First-principles data

In4Al2P5Sb (Pm), -4.5% uniaxial strain along [001] | DFT (PBEsol) | mean atomic volume 24 Å^3/atom
AgInP₂O₆ (C2) | PBE+D3(BJ) | mean atomic volume 13 Å^3/atom
Bi₂OTe₂ (P4/nmm) | DFT (PBE) | mean atomic volume 29 Å^3/atom
InGaAlSb3 (P3m1) | DFT (PBE) | mean atomic volume 32 Å^3/atom
CuNaRbBr₄ (I4̄m2) | PET-OMat-S (machine-learned potential) | mean atomic volume 38 Å^3/atom
ZnO (P42/mnm) | r2SCAN+D3(BJ) | mean atomic volume 12 Å^3/atom [experiment: ZnO (P63mc): volume = 11.90 Å³/atom (298 K, diffraction)]
orthorhombic TiBaO₃ | SCAN | mean atomic volume 13 Å^3/atom [experiment: volume = 12.87 Å³/atom (diffraction)]
Ga₆ScLuN₈ (C2/m) | PET-OMat-S (machine-learned potential) | mean atomic volume 11 Å^3/atom